1. AgCuAl4 (P4/mmm, tetragonal), at 2.5 GPa: PBEsol volume 16.9 Å³ per atom
2. KLaTiNbO6 (F-43m, cubic), at 2.5 GPa: MACE-MPA-0 (machine-learned potential) volume 12.6 Å³ per atom
3. NbMoS3Se (P3m1, trigonal): GFN1-xTB (tight binding) volume 17.3 Å³ per atom
4. Cu4PtNi2Al (R-3m, rhombohedral), at 12 GPa: PBEsol volume 11.2 Å³ per atom
5. InGaP2 (P3m1, trigonal), ε_biax = +4.5% in the (0001) plane: r2SCAN volume 24.6 Å³ per atom
6. Pt2Se3Te (P-3m1, trigonal), ε_biax = +1% in the (0001) plane: r2SCAN+D3(BJ) volume 21.6 Å³ per atom
7. MgCu2SnS4 (I-4, tetragonal), ε_[001] = -0.75%, uniaxial: PBEsol volume 20.3 Å³ per atom
8. Ag5Cu2Al5 (P3m1, trigonal): optB88-vdW volume 16.2 Å³ per atom
9. SnPbGe2 (P-4m2, tetragonal), ε_[100] = +0.75%, uniaxial: LDA volume 28.4 Å³ per atom
10. GaAs (gallium monoarsenide), ε_[110] = +3%, uniaxial: bond-order (force field) volume 23.0 Å³ per atom [lab value: unstrained GaAs (F-43m): volume 22.59 Å³/atom (diffraction)]
11. HfTa4NbC6 (P3m1, trigonal): PET-MAD-S 1.6 (machine-learned potential) volume 11.3 Å³ per atom
12. ZnP4 (P21/c): SevenNet-l3i5 (machine-learned potential) volume 18.6 Å³ per atom
13. Na4Mg2SeS3 (Fmm2), +3% uniaxial strain along [010]: PBEsol volume 25.6 Å³ per atom
14. β-trisilicon tetranitride (P6_3/m, hexagonal), ε_[0001] = -0.5%, uniaxial: PBEsol volume 10.5 Å³ per atom [lab value: unstrained Si3N4 (P63/m): volume 10.39 Å³/atom (150 K, diffraction)]
15. GaAl2B2N5 (R3m, rhombohedral), R3m atomic arrangement with 0% mixed pairs: PBEsol volume 8.8 Å³ per atom
16. Ba2ZrSnO6 (P4/mmm): PBEsol volume 14.3 Å³ per atom
17. Zn2SSe (P3m1), +1.6% biaxial strain in the (0001) plane: PET-OMat-S (machine-learned potential) volume 22.4 Å³ per atom
18. Sr5Bi3 (P6_3/mcm, hexagonal), ε_[11-20] = -0.75%, uniaxial: PBEsol volume 37.1 Å³ per atom
19. InGaS2 (P-6m2), at 1 GPa: PET-MAD-S 1.6+D3(BJ) (machine-learned potential) volume 23.2 Å³ per atom
20. Cs2YAgF6 (Fm-3m): PET-MAD-S 1.6 (machine-learned potential) volume 19.7 Å³ per atom
21. SiSn (R-3m, rhombohedral): LAK volume 28.3 Å³ per atom
22. Hf2VMoN4 (P4mm, tetragonal): PET-OMat-S (machine-learned potential) (remark: not the ground state) volume 10.8 Å³ per atom
23. NaLi3H8N4 (C2, monoclinic), at 3 GPa: PBEsol volume 7.8 Å³ per atom
24. LaAgCoGe2 (I-4m2, tetragonal): PET-OMat-S (machine-learned potential) volume 19.4 Å³ per atom
25. Ga3NAs2 (I-4m2, tetragonal): PBE volume 19.2 Å³ per atom
26. Nb2W2Mo (Cm), -3% biaxial strain in the (001) plane: PBEsol volume 15.8 Å³ per atom
27. CoSi2 (P-3m1), at 4 GPa: SevenNet-0 (machine-learned potential) volume 12.2 Å³ per atom [lab value: CoSi2 (Fm-3m) at ambient pressure: volume 12.87 Å³/atom (diffraction)]
28. InGaNAs (R3m, rhombohedral): MS2 volume 18.8 Å³ per atom
29. Cs3NiCl5 (I4/mcm): SevenNet-l3i5+D3(BJ) (machine-learned potential) volume 33.6 Å³ per atom
30. AlAg (Pm-3m, cubic): r2SCAN volume 16.3 Å³ per atom [lab value: AlAg (R-3m): volume 17.18 Å³/atom (diffraction)]
31. CsCrP2Se7 (C2), at 2 GPa: PET-OMat-S (machine-learned potential) volume 27.6 Å³ per atom
32. antifluorite dimagnesium plumbide, ε_biax = -0.75% in the (001) plane: PET-OMat-S (machine-learned potential) volume 27.2 Å³ per atom [lab value: unstrained Mg2Pb (Fm-3m): volume 26.38 Å³/atom (293 K, diffraction)]